Calculated properties

Compound, Symmetry, System, expt., Method, Remark, Result
GeSi7, P-43m, -, -, DFT (LDA), -, modulus of rigidity (Hill average) 61.82 GPa; E_VRH 152.1 GPa; single-crystal elastic constant C11 156.6 GPa; single-crystal elastic constant C12 62.68 GPa; single-crystal elastic constant C44 74.30 GPa
CsRbCa2I6, P4/mmm, -, -, DFT-PBEsol, -, modulus of rigidity (Hill average) 8.45 GPa; E_VRH 21.78 GPa; single-crystal elastic constant C11 38.35 GPa; single-crystal elastic constant C12 6.58 GPa; single-crystal elastic constant C13 6.49 GPa
ZnSnPSb, Pmm2, -, -, PET-OMat-S (machine-learned potential), -, "modulus of rigidity (Hill average) 25.56 GPa; E_VRH 65.24 GPa; Poisson's ratio (Voigt–Reuss–Hill average) 0.276; longitudinal wave speed c_L in a polycrystal 4.054 km s⁻¹; speed of sound (shear waves, polycrystal) 2.253 km s⁻¹; elastic Debye temperature θ_D 246.7 K"
HgZnSTe, P3m1, -, -, MACE-MPA-0 (machine-learned potential), -, modulus of rigidity (Hill average) 17.00 GPa; E_VRH 45.29 GPa; single-crystal elastic constant C11 66.61 GPa; single-crystal elastic constant C12 34.43 GPa; single-crystal elastic constant C13 28.42 GPa; single-crystal elastic constant C33 91.73 GPa
HfZr4AlN6, Pm, -, -, MACE-MPA-0 (machine-learned potential), -, modulus of rigidity (Hill average) 128.2 GPa; E_VRH 326.7 GPa
FeNi2, Cmcm, -, -, MACE-MPA-0 (machine-learned potential), -, modulus of rigidity (Hill average) 88.94 GPa; E_VRH 231.2 GPa; maximum zone-centre phonon frequency ω_max of the modelled cell 259.6 cm⁻¹; E − E(I4/mmm ordering) -10.68 meV/atom; Poisson's ratio (Voigt–Reuss–Hill average) 0.300; longitudinal wave speed c_L in a polycrystal 6.056 km s⁻¹
cubic germanium telluride, -, -, "GeTe (R3m): shear modulus = 20 GPa (resonant ultrasound spectroscopy at room temperature), Young's modulus = 50.9 GPa (resonant ultrasound spectroscopy at room temperature), Poisson's ratio = 0.27 (resonant ultrasound spectroscopy at room temperature); GeTe (rhombohedral, R3m): longitudinal speed of sound = 3.384 km/s (ceramic, 300 K, ultrasonic flaw detector)", DFT-PBEsol, -, modulus of rigidity (Hill average) 43.90 GPa; E_VRH 103.3 GPa; energy relative to the R3m phase 10.69 meV/atom; Poisson's ratio (Voigt–Reuss–Hill average) 0.177; longitudinal wave speed c_L in a polycrystal 4.253 km s⁻¹
MnCoC2O6, R-3, -, -, PET-OMat-S (machine-learned potential), not the ground state, modulus of rigidity (Hill average) 50.50 GPa; E_VRH 130.6 GPa; single-crystal elastic constant C11 215.1 GPa; single-crystal elastic constant C12 81.22 GPa; single-crystal elastic constant C13 65.58 GPa; single-crystal elastic constant C33 127.3 GPa
Ge2BiSbTe5, P1, P1 order with 67% unlike pairs, -, PET-MAD-S 1.6 (machine-learned potential), -, "modulus of rigidity (Hill average) 15.69 GPa; E_VRH 38.83 GPa; maximum zone-centre phonon frequency ω_max of the modelled cell 174.0 cm⁻¹; Poisson's ratio (Voigt–Reuss–Hill average) 0.238; longitudinal wave speed c_L in a polycrystal 2.700 km s⁻¹; speed of sound (shear waves, polycrystal) 1.583 km s⁻¹"
AlTaCo6, P4/mmm, -, -, SevenNet-l3i5 (machine-learned potential), -, modulus of rigidity (Hill average) 70.05 GPa; E_VRH 188.5 GPa; single-crystal elastic constant C11 248.1 GPa; single-crystal elastic constant C12 167.1 GPa; single-crystal elastic constant C13 184.5 GPa; single-crystal elastic constant C33 264.0 GPa
FeAuSi2, Pmn21, -, -, PET-OMat-S (machine-learned potential), -, "modulus of rigidity (Hill average) 60.90 GPa; E_VRH 160.1 GPa; Poisson's ratio (Voigt–Reuss–Hill average) 0.315; longitudinal wave speed c_L in a polycrystal 5.002 km s⁻¹; speed of sound (shear waves, polycrystal) 2.602 km s⁻¹; elastic Debye temperature θ_D 357.5 K"
NbMoPt2, Pmm2, -, -, MACE-MPA-0 (machine-learned potential), -, "modulus of rigidity (Hill average) 96.57 GPa; E_VRH 256.9 GPa; Poisson's ratio (Voigt–Reuss–Hill average) 0.330; longitudinal wave speed c_L in a polycrystal 5.005 km s⁻¹; speed of sound (shear waves, polycrystal) 2.520 km s⁻¹; elastic Debye temperature θ_D 335.2 K"
ZnO, F-43m, -, "ZnO (P63mc): shear modulus = 45.5 GPa (298 K, isotropic average from single-crystal elastic constants); ZnO (wurtzite, P63mc): Young's modulus = 124 GPa", DFT-PBEsol, -, modulus of rigidity (Hill average) 39.56 GPa; E_VRH 108.8 GPa; single-crystal elastic constant C11 170.6 GPa; single-crystal elastic constant C12 132.5 GPa; single-crystal elastic constant C44 64.16 GPa
SnSi2Ge3, Imm2, -, -, optB88-vdW, -, "modulus of rigidity (Hill average) 44.84 GPa; E_VRH 107.6 GPa; Poisson's ratio (Voigt–Reuss–Hill average) 0.200; theoretical Vickers hardness (H_v, empirical model) 6.770 GPa; longitudinal wave speed c_L in a polycrystal 5.190 km s⁻¹; speed of sound (shear waves, polycrystal) 3.177 km s⁻¹"
GaAl2Sb3, I-4m2, -, -, DFT-PBEsol, -, modulus of rigidity (Hill average) 29.52 GPa; E_VRH 74.71 GPa; single-crystal elastic constant C11 97.70 GPa; single-crystal elastic constant C12 22.16 GPa; single-crystal elastic constant C13 39.39 GPa
manganese ditelluride, Fd-3m, -, -, PET-OMat-S (machine-learned potential), -, modulus of rigidity (Hill average) 7.90 GPa; E_VRH 20.33 GPa; single-crystal elastic constant C11 31.47 GPa; single-crystal elastic constant C12 7.99 GPa; single-crystal elastic constant C44 6.03 GPa
arsenic, Pm-3m, -, As (R-3m): Young's modulus = 39.8 GPa, DFT-PBEsol, "doubtful: the k-mesh, or the interpolation on it, may be too coarse", modulus of rigidity (Hill average) 41.26 GPa; E_VRH 107.0 GPa; single-crystal elastic constant C11 195.3 GPa; single-crystal elastic constant C12 33.56 GPa
mercury sulfide, P63mc, started as P63mc (form 2), -, PET-OMat-S (machine-learned potential), -, modulus of rigidity (Hill average) 16.61 GPa; E_VRH 44.64 GPa; single-crystal elastic constant C11 71.30 GPa; single-crystal elastic constant C12 40.32 GPa; single-crystal elastic constant C13 30.99 GPa; single-crystal elastic constant C33 82.54 GPa
cubic CsMnF3, Pm-3m, -, "ordered moment = 4.77 μB (for Mn, 10 K, neutron powder diffraction)", PBE+U, not the ground state, modulus of rigidity (Hill average) 29.40 GPa; E_VRH 75.60 GPa; single-crystal elastic constant C11 94.26 GPa; single-crystal elastic constant C12 41.06 GPa; single-crystal elastic constant C44 31.43 GPa; maximum local spin moment 4.692 Bohr magnetons
simple cubic tin, -, -, "Sn (I41/amd): Poisson's ratio = 0.36; Sn (tetragonal (white tin), I41/amd): Young's modulus = 53 GPa; Sn (tetragonal, I41/amd): shear modulus = 20.4 GPa (polycrystal)", SevenNet-l3i5 (machine-learned potential), -, modulus of rigidity (Hill average) 10.68 GPa; E_VRH 29.36 GPa; single-crystal elastic constant C11 85.37 GPa; single-crystal elastic constant C12 15.97 GPa; single-crystal elastic constant C44 3.46 GPa; Poisson's ratio (Voigt–Reuss–Hill average) 0.375
TaCu, C2/m, -, -, ADP (force field), doubtful: it relaxed to a cell whose proportions differ from the given one's by over 8%, modulus of rigidity (Hill average) 50.22 GPa; E_VRH 139.5 GPa
Sr3Sb4, Fdd2, -, -, MACE-MPA-0 (machine-learned potential), -, "modulus of rigidity (Hill average) 13.77 GPa; E_VRH 35.72 GPa; Poisson's ratio (Voigt–Reuss–Hill average) 0.297; longitudinal wave speed c_L in a polycrystal 3.068 km s⁻¹; speed of sound (shear waves, polycrystal) 1.648 km s⁻¹; elastic Debye temperature θ_D 167.3 K"
IrCo2Al, P4/mmm, -, -, SevenNet-0 (machine-learned potential), doubtful: it relaxed to a cell whose proportions differ from the given one's by over 8%, modulus of rigidity (Hill average) 70.93 GPa; E_VRH 193.9 GPa; single-crystal elastic constant C11 361.0 GPa; single-crystal elastic constant C12 156.1 GPa; single-crystal elastic constant C13 223.1 GPa; single-crystal elastic constant C33 269.0 GPa
Ni3Cu3Sb2, Pmm2, -, -, PET-OMat-S (machine-learned potential), -, "modulus of rigidity (Hill average) 38.70 GPa; E_VRH 105.8 GPa; Poisson's ratio (Voigt–Reuss–Hill average) 0.367; longitudinal wave speed c_L in a polycrystal 4.469 km s⁻¹; speed of sound (shear waves, polycrystal) 2.046 km s⁻¹; elastic Debye temperature θ_D 286.9 K"